Computed values

Crystal  Space group  System  Theory  Remark  Result  experimental value
MoWCo8Pt2  P-4m2  1 + 1 superlattice  DFT (r2SCAN)  doubtful  ΔEf -0.02 eV atom⁻¹  -
FeCo4ZnGa2  P4/mmm  -  PBEsol+DMFT  -  computed band gap Eg 0.00 eV  -
TaPdPtNi  P4/mmm  2 + 2 superlattice  DFT (r2SCAN)  -  ΔEf -0.54 eV atom⁻¹  -
ordered Ta1.5Nb1.5Te  R32  1 + 1 superlattice  hybrid DFT (HSE06)  -  ΔEf -0.18 eV atom⁻¹  -
RbAlS2  Ama2  -  DFT-PBEsol  doubtful  directionally averaged hole effective mass (harmonic mean) 2.225 mₑ  -
chalcopyrite AgInS2  I-42d  -  DFT (r2SCAN)  -  electron effective mass m* 0.13 mₑ  -
Sb2SSe2  -  sheet  rev-vdW-DF2  -  E_vac − E_VBM 5.66 eV  -
TaRuCoAl  F-43m  -  RPA@PBEsol  doubtful: it includes the strain energy of another functional's geometry  ΔEf -0.50 eV atom⁻¹  -
AgInSeS  Pc  2 + 2 superlattice  DFT-PBEsol  -  near-Fermi-level density of states (DOS, window half-width ≈ 0.4 eV) 0.172 states/eV per atom  -
TiMnCo4Sn2  P4/nmm  2 + 2 superlattice  SOGGA  -  ΔEf -0.31 eV atom⁻¹  -
RbHSO3  P-1  -  DFT (LDA)  doubtful  directionally averaged hole effective mass (harmonic mean) 5.334 mₑ  -
HfCrCu6  P4/mmm  1 + 1 superlattice  DFT-PBEsol  doubtful  near-Fermi-level density of states (DOS, window half-width ≈ 0.4 eV) 0.706 states/eV per atom; maximum site-projected spin moment 3.283 μ_B  -
ordered Hf1.5Ti1.5Au  Pmma  2 + 2 superlattice  DFT (r2SCAN)  -  ΔEf -0.27 eV atom⁻¹  -
Yb2PdPtSb2  Pmn2_1  2 + 2 superlattice  DFT (r2SCAN)  -  bulk modulus B0 89 GPa  -
ordered YSi0.5Ge0.5  Amm2  1 + 1 superlattice  mBEEF  -  computed band gap Eg 0.00 eV  -
CdAlPd2  Fm-3m  -  DFT-PBEsol  -  near-Fermi-level density of states (DOS, window half-width ≈ 0.4 eV) 0.370 states/eV per atom; highest Γ-point phonon frequency of the simulation cell 218.6 1/cm  -
AuCuAgS2  Pmmn  2 + 2 superlattice  DFT (r2SCAN)  -  computed band gap Eg 0.00 eV  -
ZrSnPt2S2Se6  Pm  1 + 1 superlattice  r2SCAN+D3(BJ)  -  ΔEf -0.74 eV atom⁻¹  -
Cr2Ru3Rh3Zn4  Pmmm  2 + 2 superlattice  DFT-PBEsol  -  calculated density 10.38 g/cm^3; mean nearest-neighbour distance 2.532 Å; cell length a 2.937 Å; b lattice parameter 9.075 Å; c 11.73 Å; average nearest-neighbor distance around Rh (CN = 8) 2.578 Å  -
LiAu2  Fd-3m  -  DFT (LDA)  -  near-Fermi-level density of states (DOS, window half-width ≈ 0.4 eV) 0.270 states/eV per atom  -
Ca2SnPbAsP  P4mm  1 + 1 superlattice  WC  -  computed band gap Eg 0.00 eV  -
BaGaBi  P3m1  -  hybrid DFT (HSE06)  -  V/N 34.0 Å^3/atom  -
CaCdO2  P4/nmm  4 + 4 superlattice  DFT (r2SCAN)  -  computed band gap Eg 1.13 eV  Cd0.5Ca0.5O (alloy, Fm-3m): optical gap 2.83 eV
ZrSnGe2O8  Cmmm  1 + 1 superlattice  DFT-PBEsol  -  directionally averaged hole effective mass (harmonic mean) 1.548 mₑ  -